{"compound": "Co2 Ir1 Rh1", "space_group": "R-3m, rhombohedral", "method": "SevenNet-0 (machine-learned potential)", "average volume per atom [Å3/atom]": 12.6}
{"compound": "Cl6 Cs2 W1 Zr1", "space_group": "P-3m1, trigonal", "method": "DFT-PBE", "average volume per atom [Å3/atom]": 29.3}
{"compound": "rock salt SnTe", "method": "LAK", "average volume per atom [Å3/atom]": 34.9, "observed": "volume = 31.45 Å³/atom (diffraction)"}
{"compound": "Ag1 Li2 Sb1", "space_group": "Cmcm, orthorhombic", "method": "DFT (r2SCAN)", "average volume per atom [Å3/atom]": 20.7, "observed": "Ag1 Li2 Sb1 (F-43m): volume = 17.83 Å³/atom (diffraction)"}